Compound & Symmetry & Case & Theory & Remark & Result & expt. \\
\hline
triclinic TlHSe & P$\bar{1}$ & - & rVV10 & - & hole mass (harmonic mean over directions) 1.722 m_e; shear modulus (Hill average) 7.16 GPa; Young's modulus (Hill average) 17.75 GPa; Poisson's ratio (Hill average) 0.240 & - \\
tetragonal Ir$_{4}$PdPt$_{3}$ & I4/mmm & - & PBEsol & without LO-TO splitting & highest zone-center phonon frequency 226 cm-1 & - \\
orthorhombic MgLaMn$_{2}$Al & F222 & - & PBEsol & doubtful & lattice constant c 10.28 Å & - \\
Si & Ia-3 & at 6 GPa & modified Tersoff (force field) & - & lowest optical phonon at the zone centre (negative if imaginary) -112.1 cm⁻¹ & - \\
hexagonal MgZnSn & P6$_{3}$/mmc & - & PBEsol & doubtful & density of states within about 0.2 eV of the Fermi level 0.333 states/eV per atom & - \\
rhombohedral LaFeO3 & R-3c & -1.2% biaxial strain in the (0001) plane & PBEsol+DMFT & - & largest lasting moment of a d shell in the paramagnet 4.622 μB; largest instantaneous moment of a d shell 4.656 μB & - \\
trigonal PbCdSnS$_{3}$ & P3m1 & (0001)-plane biaxial strain: +1.5% & r2SCAN & without LO-TO splitting & highest zone-center phonon frequency 243 cm-1 & - \\
cubic Cs$_{3}$NaTe & Pm$\bar{3}$m & - & SOGGA & - & formation energy -0.47 eV/atom & - \\
Cu2O3 & Fdd2 & - & r2SCAN & - & elastic Debye temperature 470.4 K & - \\
trigonal GaAl$_{3}$As$_{2}$Bi$_{2}$ & P3m1 & - & PET-MAD-S 1.6 (machine-learned potential) & - & volume 27.5 Å³/atom & - \\
tetragonal indium monoarsenide & I4/m & - & TM & doubtful: it includes the strain energy of another functional's geometry & formation energy 0.09 eV/atom & InAs (zincblende, F-43m): formation enthalpy -57.7 kJ/mol (300 K) \\
tetragonal Cd$_{4}$SnS$_{5}$ & I4/mmm & P = 1 GPa & PBEsol & - & volume 20.1 Å³/atom & - \\
monoclinic Ba$_{2}$CdGa$_{2}$O$_{6}$ & C2/m & - & r2SCAN & without LO-TO splitting & highest zone-center phonon frequency 743 cm-1 & - \\
trigonal Cd$_{2}$ZnSe$_{2}$Te & P3m1 & - & HSE06 & - & theoretical smallest direct gap 1.485 eV & - \\
trigonal Zn$_{8}$Se$_{3}$Te$_{5}$ & P3m1 & - & r2SCAN & - & theoretical band gap 1.03 eV & - \\
hexagonal AgZr$_{3}$ & P$\bar{6}$m2 & - & HISS+SOC & - & volume 22.3 Å³/atom & AgZr3 (P4/mmm): volume 20.78 Å³/atom (diffraction) \\
Nb4TeS7 & P3m1 & - & rSCAN & doubtful: it includes the strain energy of another functional's geometry & formation energy -1.05 eV/atom & - \\
monoclinic La$_{6}$N$_{2}$O$_{2}$SeS$_{3}$ & Cm & - & r2SCAN & - & density 5.382 g/cm³; mean distance to the nearest neighbour 2.514 Å; lattice constant a 16.05 Å; lattice constant b 4.102 Å; lattice constant c 10.10 Å; β of the conventional cell 97.68 ° & - \\
hexagonal Ag$_{2}$LiSb & P6$_{3}$/mmc & - & mBEEF & - & volume 19.8 Å³/atom & - \\
monoclinic sulfurous oxychloride & P2$_{1}$/m & P = 4 GPa & rVV10 & - & volume 19.4 Å³/atom & - \\
orthorhombic CsPS$_{3}$ & Immm & - & r2SCAN & - & theoretical band gap 2.22 eV & - \\
orthorhombic Mg$_{6}$InAl & Amm2 & - & PET-OMAD-S (machine-learned potential) & - & bulk modulus 41 GPa & - \\
tetragonal Sr$_{2}$SbBr & P4/mmm & - & PBEsol & - & bulk modulus 31 GPa & - \\
orthorhombic IrPd$_{2}$Al$_{4}$ & Cmmm & - & rev-vdW-DF2 & - & volume 15.4 Å³/atom & - \\